V3B4 (space group #71) (ε_biax = -1% in the (010) plane) was studied in PET-MAD-S 1.6 (machine-learned potential), where its V/N equals 8.3 Å3/atom. Measurements on unstrained V3B4 (Immm) find a volume of 8.52 Å³/atom (diffraction).
C15 HfCo2 (+3% axial strain in the [001] direction) was studied in optB88-vdW, where its density of states N(E) averaged over approximately E_F ± 0.2 eV equals 1.369 states/eV per atom, its spin polarization around the Fermi energy equals -26.46 % and its maximum local spin moment equals 0.552 Bohr magnetons.
BaSrHfTiO6 (space group #216) was studied in LDA, where its calculated VBM–CBM gap equals 2.48 eV.
Within r2SCAN, NaW3O9 (space group #191) (remark: doubtful: it includes the strain energy of another functional's geometry) is found to have a heat of formation of -2.31 eV/atom.
RhNi2Fe3 (space group #156) was studied in PBE (remark: doubtful: it includes the strain energy of another functional's geometry), where its heat of formation equals 0.00 eV/atom.
InGa3O6 (space group #146) (ε_biax = -1% in the (0001) plane) was studied in PBEsol, where its V/N equals 10.3 Å3/atom.
Within PBEsol, MgGaCH (space group P4/mmm) is found to have a density of states N(E) averaged over approximately E_F ± 0.2 eV of 0.121 states/eV per atom, a shear modulus (VRH average) of 68.15 GPa, a VRH-averaged elastic modulus E of 170.2 GPa, a second-order elastic constant C11 of 250.5 GPa, a second-order elastic constant C12 of 55.22 GPa and a second-order elastic constant C13 of 46.58 GPa.
Within SCAN, HfVO4 (space group #31) is found to have a conduction-band effective mass of 2.75 m_e.
Within PBE, B11 TiCu (at 3 GPa) is found to have a density of states N(E) averaged over approximately E_F ± 0.2 eV of 0.583 states/eV per atom and an average Fermi velocity of 3.849 10⁵ m/s.
CuGaTi2Se6 (space group #123) was studied in LDA (remark: doubtful), where its electronic DOS g(E_F) equals 0.438 states/eV per atom.
InGa4AlP6 (space group #156) (using the InGa4AlAs6 cell parameters) was studied in r2SCANh, where its calculated VBM–CBM gap equals 1.52 eV.
Within PBEsol, FeB-type HfSi (space group Pnma) is found to have a calculated density of 10.27 g/cc, an average nearest-neighbor distance of 2.569 Å, an a-axis lattice constant of 6.829 Å, a lattice parameter b of 3.761 Å, a length of lattice vector c of 5.205 Å and an average distance from the Hf site to its 7 nearest neighbors of 2.734 Å. Experimentally, it has a density of 10.27 g/cm³ (FeB type) and a = 6.889, b = 3.772, c = 5.223 Å (diffraction, on the paper's own axes).